{"compound": "Sc-Zr compound Sc3Zr", "system": "thin (0001)-oriented layer, about 8 Å thick, with Y for the outermost Sc", "method": "DFT (r2SCAN)", "work function [eV]": 3.70}
{"compound": "Y2HfPt3Si4", "space_group": "P-4m2", "system": "neutral Hf interstitial, 30-atom cell", "method": "r2SCAN+SOC", "density of states within about 0.4 eV of the Fermi level [states/eV per atom]": 0.404}
{"compound": "tetragonal Cd1 Ge1 K2 O4", "space_group": "I-4, No. 82", "method": "r2SCAN+D3(BJ)-ATM", "mean electron effective mass [m_e]": 0.41}
{"compound": "tetragonal tantalum niobium copper silicide TaNb4Cu4Si4", "space_group": "I4/m, No. 87", "method": "LDA (VWN)", "density of states within about 0.4 eV of the Fermi level [states/eV per atom]": 0.333}
{"compound": "Ca3Sn", "space_group": "P63/mmc", "system": "neutral Sn interstitial, 24-atom cell", "method": "r2SCAN+SOC", "density of states within about 0.4 eV of the Fermi level [states/eV per atom]": 0.326}
{"compound": "K2LiScCl6", "space_group": "I4/m", "system": "Cs substituting for K, 1 in 10", "method": "DFT-PBEsol", "substitution energy [eV]": -0.17}
{"compound": "monoclinic C1 Ge2", "space_group": "P21, No. 4", "method": "optB86b-vdW", "density of states within about 0.4 eV of the Fermi level [states/eV per atom]": 0.126}
{"compound": "orthorhombic ordered LaZn2In0.5Ga0.5", "space_group": "Pmm2, No. 25", "method": "DFT (r2SCAN)", "density [g/cm³]": 7.021, "mean distance to the nearest neighbour [Å]": 2.766, "mean distance from In to its 4 nearest neighbours [Å]": 2.834, "mean distance from Ga to its 4 nearest neighbours [Å]": 2.700}
{"compound": "Pd4BiAs3", "space_group": "Imm2", "system": "(100) surface, 9.7 Å film", "method": "BEEF-vdW", "work function [eV]": 4.86}
{"compound": "tetragonal copper aluminum phosphide Cu5AlP", "space_group": "P4/mmm, No. 123", "system": "neutral Al vacancy defect, 28-atom cell, from the pure elements", "method": "r2SCAN+D3(BJ)-ATM", "formation energy [eV]": 2.13}
{"compound": "orthorhombic Ca-Ni-In compound CaNiIn2", "space_group": "Cmcm, No. 63", "system": "(001) surface, 15.0 Å film", "method": "HSEsol", "work function [eV]": 4.13}
{"compound": "trigonal beryllium mercury zinc telluride Be3HgZn2Te6", "space_group": "P3m1, No. 156", "system": "neutral Be vacancy defect (site 2 of 3), 36-atom cell", "method": "DFT (LDA)", "net spin moment of the cell [μB]": 0.069, "largest spin moment on one atom [μB]": 0.006}
{"compound": "Cr3NAs", "space_group": "I4/mcm", "system": "(100) surface, 10.5 Å film", "method": "DFT (r2SCAN)", "remark": "doubtful: the cells may be in different spin or electronic states, so their differences needn't come from the stated change", "density of states within about 0.2 eV of the Fermi level [states/eV per atom]": 0.370, "spin polarisation near the Fermi level [%]": 62.46, "largest spin moment on one atom [μB]": 2.926}
{"compound": "trigonal Cs4 O6 S1 Se1", "space_group": "P3m1, No. 156", "method": "HSE06+BSE", "binding energy of the lowest direct exciton [eV]": 1.292, "energy of the lowest bright exciton [eV]": 3.916, "refractive index at 589 nm with excitons": 1.775}
{"compound": "monoclinic S2 Se2 Sn1 V1", "space_group": "P2/m, No. 10", "method": "PBEsol+SOC", "net magnetic moment [μB/atom]": 0.13}
{"compound": "scheelite ScVO4", "system": "Pb incorporated on the vanadium sublattice, 1 in 4", "experiment": "undoped ScVO4 (I41/amd): optical gap = 3.49 eV (77 K, lowest band of the luminescence excitation spectrum)", "method": "RS-DDH", "calculated widest gap near the Fermi level [eV]": 2.860, "calculated gap between filled and empty levels [eV]": 0.328, "net spin moment of the cell [μB]": 1, "largest spin moment on one atom [μB]": 0.275}